Within DFT-HSE06, MgNi5Sn (space group P4/mmm) is found to have a density of states N(E) averaged over approximately EF ± 0.2 eV of 0.557 states/eV per atom.
infinite-layer YNiO2 was studied in AM05+U, where its density of states N(E) averaged over approximately EF ± 0.2 eV equals 0.318 states/eV per atom and its ⟨vF⟩ equals 5.027 10⁵ m/s.
Within DFT-PBEsol, AuAg (space group I41/amd) (started as I41/amd) is found to have a density of states N(E) averaged over approximately EF ± 0.2 eV of 0.259 states/eV per atom, a ⟨vF⟩ of 12.22 10⁵ m/s, a polycrystalline shear modulus in the Voigt-Reuss-Hill approximation of 34.03 GPa, a Hill-averaged Young's modulus of 94.72 GPa, an elastic stiffness coefficient c11 of 172.7 GPa and an elastic stiffness coefficient c12 of 127.2 GPa.
Nb2Ag (space group Cmmm) was studied in DFT-PBEsol, where its density of states N(E) averaged over approximately EF ± 0.2 eV equals 0.911 states/eV per atom, its polycrystalline shear modulus in the Voigt-Reuss-Hill approximation equals 52.14 GPa, its Hill-averaged Young's modulus equals 141.8 GPa, its Poisson's ratio (Voigt–Reuss–Hill average) equals 0.360, its isotropic aggregate VP equals 5.020 km s⁻¹ and its polycrystalline transverse sound velocity equals 2.349 km s⁻¹.
Within DFT-HSE06, Zr3Mn2Pd (space group P4/mmm) (remark: doubtful: the average over energy may be far from the value at the Fermi level itself, and can even change the other way) is found to have a density of states N(E) averaged over approximately EF ± 0.2 eV of 0.198 states/eV per atom.
Sc2Rh4ZnPb (space group R-3m) was studied in HSEsol, where its density of states N(E) averaged over approximately EF ± 0.2 eV equals 0.122 states/eV per atom.
Within AM05, Nb2Cr4Mo3 (space group P-3m1) is found to have a density of states N(E) averaged over approximately EF ± 0.2 eV of 0.550 states/eV per atom.
Mn4Co3Ni (space group Amm2) was studied in DFT-HSE06 (remark: doubtful: a missing or small moment may come from starting with too little spin, or none), where its density of states N(E) averaged over approximately EF ± 0.2 eV equals 0.534 states/eV per atom.
Ta3NbRu4 (space group I4/mmm) (-1.6% uniaxial strain along [110]) was studied in DFT-PBEsol, where its density of states N(E) averaged over approximately EF ± 0.2 eV equals 0.796 states/eV per atom, its strain energy per atom equals 4.258 meV/atom and its uniaxial stress (tension positive) equals -5.474 GPa.
Within HISS, Ti4CuNi (space group P4/mmm) (at 8 GPa) is found to have a density of states N(E) averaged over approximately EF ± 0.2 eV of 0.451 states/eV per atom.
Within DFT-r2SCAN, CoNiCu3 (space group Imm2) is found to have a density of states N(E) averaged over approximately EF ± 0.2 eV of 0.522 states/eV per atom, an electron spin polarization in an energy window around EF of -31.89 % and a maximum site-projected spin moment of 1.963 Bohr magnetons.
Within WC, Co4N (space group Pm-3m) (at 8 GPa) is found to have a density of states N(E) averaged over approximately EF ± 0.2 eV of 1.321 states/eV per atom, an electron spin polarization in an energy window around EF of -77.78 % and a maximum site-projected spin moment of 1.890 Bohr magnetons. When Co4N (Pm-3m) is measured, the ordered moment is 1.48 μB (film, for Co, 300 K, XMCD).
Ta5Al (space group C2/m) (at 3 GPa) was studied in DFT-r2SCAN, where its density of states N(E) averaged over approximately EF ± 0.2 eV equals 0.722 states/eV per atom.
Within revTPSS, CoCu (space group Pm-3m) is found to have a density of states N(E) averaged over approximately EF ± 0.2 eV of 0.906 states/eV per atom, a ⟨vF⟩ of 3.401 10⁵ m/s, an electron spin polarization in an energy window around EF of -61.45 % and a maximum site-projected spin moment of 1.565 Bohr magnetons.
Within DFT-r2SCAN, Pb2ZnHgTe4 (space group P2/m) (at 1.5 GPa) is found to have a density of states N(E) averaged over approximately EF ± 0.2 eV of 0.231 states/eV per atom.
Within rev-vdW-DF2, Mo3S2Te4 (space group P3m1) (on the lattice of Sn3S2Te4) is found to have a density of states N(E) averaged over approximately EF ± 0.2 eV of 0.773 states/eV per atom, an electron spin polarization in an energy window around EF of 36.87 % and a maximum site-projected spin moment of 1.783 Bohr magnetons.